Calculated properties

When the (0001) face of silver arsenide (Ag3As) [P6_3/mmc, No. 194] (7.2 Å thick layer) is calculated with RPBE, the work function is 4.48 eV.
When a sheet of 3R-TaS2 [R3m] (1 layer) is calculated with MS2, the work function is 6.09 eV. In the lab, TaS2 (P63/mmc) shows a work function of 5.6 eV.
When VSiC2(11-20) surface [R3m, No. 160] (4.6 Å thick layer) is calculated with GGA-PBE, the work function is 4.60 eV.
When a P_Se center in a sheet of NbSSe (8.33% P-doped) is calculated with GGA-PBEsol (remark: doubtful), the work function is 5.90 eV.
We ran DFT-LDA on a sheet of gray arsenic [R-3m, No. 166] (layer count 3) (remark: doubtful) and found that its work function is 4.39 eV. In experiments on As (R-3m), the work function is 3.75 eV (polycrystal, not well substantiated, photoelectric).
When a Si_Sb center (5-fold site) in a sheet of BiSbTe3 (1 out of 6) is calculated with GGA-PBEsol (remark: doubtful), the work function is 4.21 eV.
When the (010) face of copper germanium selenide (Cu2GeSe3) [Cc, No. 9] (6.0 Å thick layer) is calculated with GGA-PBE, the work function is 5.19 eV.
We ran PW91 on B33 NiZr(001) surface (4.1 Å thick layer) and found that its work function is 3.40 eV.